C7H10O5 in P1, at 2 GPa / r2SCAN+D3(BJ) (remark: without LO-TO splitting) / highest phonon wavenumber at q = 0 (without LO–TO splitting) 3213 cm^-1
Cr3Si-type V₃Ge, +3.38% [001]/[110] shear strain / HSE12 / D(E) averaged from about 0.2 eV below to about 0.2 eV above EF 0.694 states/eV per atom / strain-induced change in total energy 1.773 meV per atom / τ_shear 1.799 GPa
Pt2PdNiSi4 in Pm / MACE-MPA-0 (machine-learned potential) / G_VRH 70.97 GPa / polycrystalline Young's modulus (Hill) 187.1 GPa / νH 0.318 / isotropic aggregate VP 5.250 km s⁻¹ / S-wave velocity of the polycrystalline material 2.712 km s⁻¹ / elastic Debye temperature θD 371.9 K
HfNbSnS₆ in #149 / LDA / D(E) averaged from about 0.4 eV below to about 0.4 eV above EF 0.248 states/eV per atom
SrSnF₆ in #148 / r²SCAN / V/N 21 Å³/atom
Sr₂Pt₃CdSb₄ in #115 / HSE06 (remark: doubtful: it includes the strain energy of another functional's geometry) / formation energy from the elements -0.8 eV per atom
BaPbCl in #166 / rev-vdW-DF2 / compression modulus 32 GPa
LuIrFeB₂ in #119 / HSE06 / V/N 13 Å³/atom
Sc5Sb4Te in I4/m / HSE06 / formation energy from the elements -1.2 eV per atom
In2HfSiO7 in Cm, -0.8% uniaxial strain along [001] / PBEsol / V/N 13 Å³/atom
Ni2AgSn in Ama2, at 4 GPa / r2SCAN+SOC / D(E) averaged from about 0.2 eV below to about 0.2 eV above EF 0.593 states/eV per atom
In5AlP5Sb in Pmm2, -1% uniaxial strain along [100] / PBEsol / V/N 26 Å³/atom
FeMn in #166 / r²SCAN (remark: not the ground state; doubtful) / D(E) averaged from about 0.2 eV below to about 0.2 eV above EF 1.596 states/eV per atom / average Fermi velocity 3.109 10⁵ m/s / ΔE (vs. Pmma phase) 91.58 meV per atom
Sn₄SiCGe₄ in #1, (001)-plane biaxial strain: +1% / r²SCAN / maximum first-shell Ge–neighbour separation r_max 2.681 Å / εzz (z normal to the (001) plane) -0.599 %
BaCo₂Ge in #194 / PBEsol / V/N 20 Å³/atom
ordered SnSe₀.₅Te₀.₅, isolated sheet, strained +2% along both in-plane axes / evGW0@r2SCAN / calculated band gap Eg 2.0 eV
KRb5Ag2Br4 in C2/m, -0.75% uniaxial strain along [100] / PBEsol / strain-induced change in total energy 0.075 meV per atom / tension-positive uniaxial stress -0.078 GPa
Cu2ZnSiS4 in Pc, -1% uniaxial strain along [100] / PET-OMat-S (machine-learned potential) / V/N 18 Å³/atom; vs lab value: unstrained Cu2ZnSiS4 (Pmn21): volume = 18.26 Å³/atom (296 K, diffraction)
GaBN₂ in #39 / rev-vdW-DF2 / V/N 11 Å³/atom
Mg3Be4S3Te4 in R3m / PET-OMat-S (machine-learned potential) / c44 9.91 GPa / νH 0.352 / isotropic aggregate VP 4.461 km s⁻¹ / S-wave velocity of the polycrystalline material 2.134 km s⁻¹ / elastic Debye temperature θD 250.4 K
L21-TiNi₂Al, (001)-plane biaxial strain: -0.8% / r²SCAN / D(E) averaged from about 0.2 eV below to about 0.2 eV above EF 0.809 states/eV per atom / average Fermi velocity 3.143 10⁵ m/s / strain-induced change in total energy 1.208 meV per atom / mean in-plane stress σ∥ (positive = tensile) -1.602 GPa
ordered BaSe₀.₅Te₀.₅ in #129 / HSE06 / crystal density 4.305 g/cm³ / average nearest-neighbor distance ⟨dNN⟩ 3.162 Å / unit cell dimension a 5.703 Å / lattice constant c 11.41 Å / ⟨dNN⟩ (Se site, 5-fold coordination) 3.090 Å
Pd₂AuTl in #131, under an applied pressure of 2 GPa / LDA / calculated band gap Eg 0.0 eV
Ba2NbIrO6 in Fm-3m / PBEsol / lowest zone-centre optic mode frequency (negative when imaginary) 118.4 cm^-1 / optical anisotropy Δn (ne − no) 0.000